Task: estimate the LDA result for HfGeO4 [Cmmm] (+1% biaxial strain in the (001) plane).
Answer: cell volume per atom 10.8 Å3/atom
Measurements on unstrained HfGeO4 (I41/a) find a volume of 10.34 Å³/atom (diffraction).

Q: What does HSE06@PBE give for rhombohedral InBN₂ [R3m, rhombohedral] (at 8 GPa)?
A: The calculated electronic band gap is 1.89 eV.

Task: estimate the CHGNet 0.3.0 (machine-learned potential) result for trigonal Ta₂CrV₂N₅ [P3m1, trigonal] (uniaxial strain ε = +1% along [0001]).
Answer: ΔE vs. the undeformed cell 1.024 meV/atom and uniaxial normal stress (compression negative) 3.331 GPa

Q: What does SCAN give for monoclinic ordered Zr₀.₂₅Ti₀.₇₅O₂ [P2/m, monoclinic] (-2% isotropic strain within the (010) plane)?
A: The calculated minimum direct energy gap is 2.414 eV.

Q: What does GGA-PBEsol give for T-phase BiFeO₃?
A: The net spin moment is 0.00 Bohr magnetons per atom.
Experiment gives BiFeO3 (perovskite) a saturation moment per atom of 0.01 μB (in a saturating field, 5 K, weak ferromagnetism of canted antiferromagnet, epitaxial film, SQUID magnetometry).

Task: estimate the PET-OMAD-S (machine-learned potential) result for BCT-ZnO.
Answer: lowest optical phonon frequency at Γ (imaginary shown as negative) 50.23 cm^-1

Task: estimate the GGA-PBE result for hexagonal YFe₂ [P6₃/mmc, hexagonal] (+2.25% biaxial (0001) strain at constant perpendicular cell length).
Answer: net spin moment 1.08 Bohr magnetons per atom
Experiment gives unstrained YFe2 (Fd-3m) a saturation moment per atom of 0.9667 μB (4.2 K, saturation magnetization).

Task: estimate the GGA-PBEsol result for hexagonal BaMnO₃ [P6₃mc, hexagonal] (+0.75% isotropic strain within the (0001) plane).
Answer: ε_⊥ (normal to the (0001) plane) 0.009 %